{"formula": "Cu1 Ga1 Rh1 Ti1", "sg": "F-43m", "case": "with the lattice vectors of TiRhCuSn", "xc": "BEEF-vdW", "remark": "without LO-TO splitting", "highest zone-center phonon frequency [cm⁻¹]": 181}
{"formula": "Ag1 La2 Mg1", "sg": "Amm2", "xc": "HSE06", "elastic Debye temperature [K]": 176.9}
{"formula": "Al2 As3 Ga4 P3", "sg": "P-4m2", "case": "+3% uniaxial deformation along [100]", "xc": "DD-RSH-CAM", "computed band gap [eV]": 1.84}
{"formula": "monoclinic NO2", "sg": "P21/c", "xc": "PET-MAD-S 1.6+D3(BJ) (machine-learned potential)", "remark": "without LO-TO splitting", "highest zone-center phonon frequency [cm⁻¹]": 1794, "experimental value": "NO2 (Im-3): highest zone-centre phonon 1724 cm⁻¹ (Raman)"}
{"formula": "In1 Nb1 O4", "sg": "C2/m", "xc": "DD-RSH-CAM", "computed band gap [eV]": 6.48}
{"formula": "Cl6 Na2 Rb1 Y1", "sg": "R3", "xc": "PBEsol", "hole mass (harmonic mean over directions) [m_e]": 3.590, "shear modulus (Hill average) [GPa]": 6.55, "Young's modulus (Hill average) [GPa]": 17.39, "elastic constant C11 [GPa]": 25.78, "elastic constant C12 [GPa]": 14.29}
{"formula": "Bi1 F6 Tl1", "sg": "R-3", "case": "(10-10) biaxial strain, ε∥ = +2.4%, ε⊥ = 0", "xc": "PBEsol", "static dielectric constant": 9.4}
{"formula": "MgHg2Zn2S5", "sg": "I-4m2", "xc": "PET-MAD-S 1.6 (machine-learned potential)", "lowest optical phonon at the zone centre (negative if imaginary) [cm⁻¹]": 13.18}